Simulation summary

crystal  symmetry  case  theory  remark  result  experimental value
wolframite-type NiMoO4  P2/c  -  TASK  not the ground state  max. atomic spin moment ms 1.668 μ_B  NiMoO4 (C2/m): ordered moment = 1.62 μB (for Ni, 1.5 K, neutron powder diffraction)
Ca2TeF2  I4/mmm  Na incorporated on the Ca sublattice, 1-in-10 replacement  GGA-PBEsol  -  energy of substitution 2.13 eV  -
Al4Co4Ni4Cu3Ag  Immm  -  HSE06 hybrid DFT  -  calculated energy band gap 0.00 eV  -
ScRhCuAl  F-43m  -  SevenNet-0 (machine-learned potential)  -  volume per atom 15.1 Å3/atom  -
YHfNi2Al4 (010) surface  Amm2  t_film = 8.1 Å  GGA-PBEsol  -  near-Fermi-level density of states (DOS, window half-width ≈ 0.2 eV) 0.572 states/eV per atom  -
CsPO2H2  Pnma  Si incorporated on the P sublattice, 1-in-8 replacement  GGA-PBEsol  -  energy of substitution 2.15 eV  -
W2IrRh5  Amm2  -  HSE12s  -  near-Fermi-level density of states (DOS, window half-width ≈ 0.4 eV) 0.530 states/eV per atom  -
HfMoO4 (110) surface  I41/amd  t_film = 3.5 Å  r2SCAN+D3(BJ)-ATM  -  max. atomic spin moment ms 1.244 μ_B  -
W2S3Te  -  sheet  HISS  doubtful  electron affinity 4.26 eV  -
stannite Cu2CdSnTe4  -  Mn incorporated on the Cu sublattice, Mn doping level: 25%  DFT-LDA  doubtful: the moment doesn't fit the electron count, so bands are partly filled on this k-mesh  net μ_spin per cell 4.356 μ_B; max. atomic spin moment ms 4.509 μ_B  -
CsLaTe2  R-3m  -  GAM  doubtful: it includes the strain energy of another functional's geometry  enthalpy of formation -1.24 eV atom⁻¹  -
Ti3Pt4Si4  C2/m  Sn incorporated on the Si sublattice (next to 6 Pt and 3 Ti), 1-in-12 replacement  GGA-PBEsol  -  near-Fermi-level density of states (DOS, window half-width ≈ 0.4 eV) 0.578 states/eV per atom  -
orthorhombic SiS2  -  Se incorporated on the Si sublattice, 1-in-12 replacement  HSE06+D3(BJ)  -  calculated largest energy gap near the Fermi level 2.942 eV; calculated E_gap (HOMO-LUMO) 2.942 eV  -
TiO2-II  Pbcn  (110) surface, 3.5 Å film  PBEsol+DMFT  -  calculated energy band gap 4.62 eV  TiO2 (Pbcn): band gap = 3.18 eV (powder, nanostructure, valence-loss EELS and UV-VIS diffuse reflectance)
Ru2B3  P63/mmc  -  SG4  -  near-Fermi-level density of states (DOS, window half-width ≈ 0.4 eV) 0.210 states/eV per atom  -
alpha-Sr2VO4  I4/mmm  Mo incorporated on the vanadium sublattice, 1-in-5 replacement  HISS  -  net μ_spin per cell 6 μ_B; max. atomic spin moment ms 1.064 μ_B  -
CaCo6As4  P-6m2  Pd incorporated on the Co sublattice (11-fold site), 1-in-18 replacement  GGA-PBEsol  -  near-Fermi-level density of states (DOS, window half-width ≈ 0.4 eV) 0.687 states/eV per atom  -
Y3Pd4Ga4  C2/m  -  r2SCAN meta-GGA  -  near-Fermi-level density of states (DOS, window half-width ≈ 0.4 eV) 0.518 states/eV per atom  -
SrLa2  P-3m1  -  GGA-PBEsol  -  volume per atom 39.2 Å3/atom  -
Rh2ZnIn5 (001) surface  P42/m  t_film = 10.7 Å  r2SCAN+rVV10  -  calculated energy band gap 0.00 eV  -
Zr3IrGa5  P-62m  (10-10) surface, 11.5 Å film  GGA-PBEsol  -  near-Fermi-level density of states (DOS, window half-width ≈ 0.2 eV) 0.298 states/eV per atom  -
RbAlSbH (11-20) surface  R3m  t_film = 8.7 Å  r2SCAN+SOC  -  calculated minimum direct band gap 1.424 eV  -
Cs2SnCl2I2 (100) surface  I4/mmm  t_film = 13.8 Å  HSE12s  -  calculated minimum direct band gap 2.436 eV  bulk Cs2SnCl2I2 (I4/mmm): optical gap = 2.62 eV
CdAlAsSe (11-20) surface  R3m  t_film = 6.2 Å  r2SCAN meta-GGA  -  surface energy per unit area 0.59 J m⁻²  -